{"formula": "perovskite-type LaRh₃B", "xc": "DFT-r2SCAN", "formation energy [eV/atom]": -0.73}
{"formula": "Cs4HfSe4", "sg": "I-42m", "xc": "r2SCAN+rVV10", "formation energy [eV/atom]": -1.53}
{"formula": "TaPd₅ intermetallic", "sg": "#12", "xc": "DFT-r2SCAN", "formation energy [eV/atom]": -0.40}
{"formula": "molybdenum gallium arsenide MoGa₂₆As₂₇", "sg": "#216", "xc": "DFT-r2SCAN", "formation energy [eV/atom]": -0.40}
{"formula": "delafossite CuTaN2", "sg": "R-3m", "xc": "r2SCAN+rVV10", "formation energy [eV/atom]": -0.74}
{"formula": "cobalt aluminum silicide Co₃Al₃Si₄", "sg": "#229", "xc": "DFT-r2SCAN", "formation energy [eV/atom]": -0.35}
{"formula": "praseodymium bismuth indium oxide PrBi₇In₈O₂₄", "sg": "#1", "xc": "r2SCANh", "formation energy [eV/atom]": -1.66}
{"formula": "thallium silver gallium selenide TlAg₂GaSe₄", "sg": "#82", "xc": "DFT-r2SCAN", "formation energy [eV/atom]": -0.40}
{"formula": "iron cobalt boride FeCo₃B₄", "sg": "#6", "xc": "DFT-PBEsol", "formation energy [eV/atom]": -0.46}
{"formula": "CaNi27Si26", "sg": "Pm-3m", "xc": "DFT-r2SCAN", "formation energy [eV/atom]": -0.23}
{"formula": "NiGa₁₅Si₈Te₈", "sg": "#5", "xc": "r2SCAN+rVV10", "formation energy [eV/atom]": -0.14}
{"formula": "hafnium tantalum carbide HfTaC", "sg": "#62", "xc": "DFT-r2SCAN", "formation energy [eV/atom]": -0.68}
{"formula": "barium gallium oxide Ba₃Ga₄O₉", "sg": "#2", "xc": "DFT-HSE06", "formation energy [eV/atom]": -2.40}
{"formula": "La2N2S", "sg": "C2/c", "xc": "DFT-HSE06", "formation energy [eV/atom]": -1.66}
{"formula": "Cd₃Al₂Ge₃O₁₂ garnet", "xc": "r2SCAN+rVV10", "formation energy [eV/atom]": -2.16}
{"formula": "Ag2MgGeTe4", "sg": "I-42m", "xc": "DFT-r2SCAN", "formation energy [eV/atom]": -0.32}
{"formula": "magnesium zinc tin telluride Mg₂₄Zn₇SnTe₃₂", "sg": "#215", "xc": "HSEsol", "formation energy [eV/atom]": -0.87}
{"formula": "DyAg7Al5", "sg": "Imm2", "xc": "DFT-r2SCAN", "formation energy [eV/atom]": -0.21}
{"formula": "praseodymium mercury silicide Pr₂HgSi₂", "sg": "#127", "xc": "DFT-r2SCAN", "formation energy [eV/atom]": -0.68}
{"formula": "vanadium rhenium oxide VReO₄", "sg": "#12", "xc": "DFT-r2SCAN", "formation energy [eV/atom]": -2.16}
{"formula": "body-centered cubic tantalum metal", "xc": "r2SCAN+rVV10", "formation energy [eV/atom]": 0.00}
{"formula": "CsCl-type RuGa", "xc": "DFT-r2SCAN", "formation energy [eV/atom]": -0.33, "experiment": "formation enthalpy = -70.8 kJ/mol (give or take 0.024, by direct synthesis calorimetry)"}
{"formula": "tantalum iron silicide Ta₄FeSi", "sg": "#124", "xc": "DFT-r2SCAN", "formation energy [eV/atom]": -0.31}
{"formula": "tantalum molybdenum sulfide Ta₂MoS₆", "sg": "#8", "xc": "r2SCAN+rVV10", "formation energy [eV/atom]": -1.12}